Computed values

- ThIr3 (R-3m, #166): r2SCAN+rVV10 formation energy from the elements -0.71 eV/atom
- Ca2SbO3(OH)3 (P6_3cm, #185): r²SCAN formation energy from the elements -2.02 eV/atom
- ScTa3C4 (Pm-3m, #221): r²SCAN formation energy from the elements -0.78 eV/atom
- CaAl2Se4 (Imma): r²SCAN formation energy from the elements -1.40 eV/atom
- Ni3Be3As2 (R-3m): r²SCAN formation energy from the elements -0.16 eV/atom
- ThSi2-type BaGe2 (I41/amd): r²SCAN formation energy from the elements -0.58 eV/atom
- LiCdSn4 (P4/mmm): r²SCAN formation energy from the elements 0.06 eV/atom
- AlSbI (P-3m1, #164): rev-vdW-DF2 formation energy from the elements -0.32 eV/atom
- KSm2Hg2Tl (P4/mmm, #123): r²SCAN formation energy from the elements -0.43 eV/atom
- Ba4HfSn3O12 (Im-3m, #229): r²SCAN formation energy from the elements -2.77 eV/atom
- CuCd2InSe4 (I-42m, #121): r2SCAN+rVV10 formation energy from the elements -0.62 eV/atom
- AgIn2S3Br (Imm2): r²SCAN formation energy from the elements -0.71 eV/atom
- Ag2Mo2O7 (P21/c): r2SCAN+rVV10 formation energy from the elements -1.58 eV/atom
- magnesium cyanamide (R3m, #160): r²SCAN formation energy from the elements -0.58 eV/atom [experiment: MgCN2 (R-3m): formation enthalpy = -60.3 kcal/mol (298 K)]
- InAl3(BO3)4 (R32, #155): r²SCAN formation energy from the elements -2.79 eV/atom
- HgTaS2 (P-6m2, #187): r²SCAN formation energy from the elements -0.90 eV/atom
- PtCuSb (F-43m, #216): r²SCAN formation energy from the elements -0.25 eV/atom
- Li6BaPd2 (P6/mmm, #191): r²SCAN formation energy from the elements -0.18 eV/atom
- calcium stannate (R-3, #148): r2SCAN+rVV10 formation energy from the elements -2.56 eV/atom
- Cs2YInCl6 (Fm-3m, #225): r2SCAN+rVV10 formation energy from the elements -2.24 eV/atom
- Nd3Bi7 (Cmmm, #65): r2SCAN+rVV10 formation energy from the elements -0.66 eV/atom
- LiCa2CuSb4 (Pm, #6): r2SCAN+rVV10 formation energy from the elements -0.65 eV/atom
- cubic perovskite KPaO3: r²SCAN formation energy from the elements -3.37 eV/atom
- KMgRhF6 (F-43m, #216): rev-vdW-DF2 formation energy from the elements -2.59 eV/atom
- stumpflite (PtSb): GGA-PBEsol formation energy from the elements -0.41 eV/atom [experiment: formation enthalpy = -0.545 eV/atom (298.15 K, direct synthesis calorimetry)]
- La3SnN (Pm-3m, #221): r²SCAN formation energy from the elements -1.15 eV/atom
- In9Ta4F24 (P-1, #2), spin polarization neglected: r2SCAN+rVV10 formation energy from the elements -2.68 eV/atom
- Be2Al2S5 (C2, #5): GGA-PBEsol formation energy from the elements -1.05 eV/atom
- K3P4N6F4(PF6) (R-3, #148): r²SCAN formation energy from the elements -2.00 eV/atom
- CrSCl (Pmn21): r2SCAN+rVV10 formation energy from the elements -1.16 eV/atom
- CsLuF4 (Cmcm, #63): r²SCAN formation energy from the elements -3.91 eV/atom
- KSn2SbTe (R3m, #160): r2SCAN+rVV10 formation energy from the elements -0.43 eV/atom